Formula  Space group  Case  Theory  Remark  Result  lab value
SnPt6Ta  P4/mmm  -  HSE06  -  lowest optical-branch frequency at the BZ center (negative for an imaginary mode) 63.52 1/cm  -
Zr2TiS5Se  Cm  -  TM  -  hole effective mass (harmonic mean over directions) 0.306 mₑ  -
Ba2MgSeO6  Fm-3m  -2.4% biaxial strain in the (001) plane  PBEsol  -  median ħω of optical transitions 9.319 eV; elastic strain energy 10.90 meV atom⁻¹; average in-plane stress (σxx + σyy)/2 (tensile > 0) -5.877 GPa  -
Mn2Fe3Pt2Ni3  P4/mmm  -  r2SCAN  doubtful  E_f -0.25 eV atom⁻¹  -
CrBiI6  C2  -  LAK  -  computed band gap 1.33 eV  -
monoclinic Cu2SiS3  -  -  HSE06  -  computed band gap 2.53 eV  band gap 2.56 eV (powder)
CoCrMn14  P4/mmm  at 8 gigapascals  MEAM (force field)  -  cell volume per atom 11.8 Å³ per atom  -
Sn3Hf2Te10  P-3m1  under biaxial strain of -2% in the (0001) plane  r²SCAN+D3(BJ)  -  lattice parameter a 3.970 angstrom; cell parameter along the c axis 34.30 angstrom; D_calc 7.054 g/cm³; average distance from each atom to its closest neighbor 2.900 angstrom; distance from tin to the closest atom in its first coordination shell 2.911 angstrom; longest Sn–neighbour distance in the first coordination sphere 2.916 angstrom  -
Zn3Hg2Se4Te  R3m  at 6 gigapascals  PBEsol  -  cell volume per atom 23.9 Å³ per atom  -
La3O8  P-62m  -  PBEsol  -  E_f -1.48 eV atom⁻¹  -
Y6CSb2S3  C2/m  -  vdW-DF-C09  -  electronic DOS in a window of about ±0.4 eV centered on the Fermi energy 0.309 states/eV per atom  -
Ru4NbTa  P-3m1  -  r2SCAN  -  D_calc 12.26 g/cm³; average distance from each atom to its closest neighbor 2.629 angstrom; lattice parameter a 5.078 angstrom; cell parameter along the c axis 8.222 angstrom; Ru-site bond length averaged over the 6 nearest neighbours 2.548 angstrom  -
PdPtFe4  F-43m  -  PBEsol  -  lowest optical-branch frequency at the BZ center (negative for an imaginary mode) 130.6 1/cm  -
Zr5Si2C3  R-3m  -  HSE06  -  cell volume per atom 15.4 Å³ per atom  -
Bi3Sb2S2  C2/m  -  PBEsol  -  E_f -0.08 eV atom⁻¹  -
CoNiAl12  P-1  -  PBEsol  -  electronic DOS in a window of about ±0.4 eV centered on the Fermi energy 0.411 states/eV per atom  -
PbLa2MgO6  R-3  -  r2SCAN  -  E_f -2.81 eV atom⁻¹  -
VS2  Pa-3  -  r²SCAN+D3(BJ)  -  bulk modulus 98 GPa  -
C30H12O4  P-1  -  HSE06+D3(BJ)  -  computed band gap 1.94 eV  C30H12O4 (P-1): optical gap 2.2 eV (film, UV-vis absorption onset)
Pd3Se4  C2/m  -  MACE-MPA-0 (machine-learned potential)  -  cell volume per atom 20.2 Å³ per atom  -
BiCrO3  Pm-3m  -  HSE06  -  magnetic moment per atom 0.00 Bohr magnetons per atom  BiCrO3 (C2/c): saturation moment per atom 0.01 μB (in a saturating field, approximate weak net moment of antiferromagnet, below 120 K)
hexagonal C40 TiSi2  -  -  LDA  -  cell volume per atom 13.5 Å³ per atom  TiSi2 (Fddd): volume 14.14 Å³/atom (diffraction)
PbPdTi  F-43m  -  PBEsol  -  computed band gap 0.39 eV  -
PbCdRb2Te4  P4_2/mcm  -  PET-OMat-S (machine-learned potential)  -  highest Γ-point phonon frequency of the simulation cell 134.5 1/cm; total energy with respect to the I-42m-ordered phase 40.78 meV atom⁻¹  -
SrYKSe3  Cmcm  -  PET-OMAD-S (machine-learned potential)  doubtful: the cell's symmetry or starting geometry may have kept it from a lower structure  cell volume per atom 52.8 Å³ per atom  -
GaCo3Ru2  Cmmm  -  PBEsol  -  E_f 0.06 eV atom⁻¹  -
PdSiSe  Pca2_1  using the PdSiS cell parameters  r2SCAN  -  θD from elastic constants 418.8 K  -
SnCl3Br  Pmn2_1  -  TASK  -  hole effective mass (harmonic mean over directions) 3.083 mₑ  -
K8AgAuBr6  Immm  -  PBEsol  -  CBM effective mass 0.58 mₑ  -
Cu4CdHgBr8  Amm2  -  PBEsol  -  optical constant k at λ = 193 nm 0.667  -
wolframite-type InVO4  P2/c  +2% biaxial strain in the (100) plane, other dimensions held  HSE06  -  computed smallest direct gap 2.910 eV  -
wurtzite CdTe  -  -  SCAN+rVV10  -  computed smallest direct gap 0.988 eV  CdTe (P63mc): band gap 1.47 eV (film, UV-Vis absorption)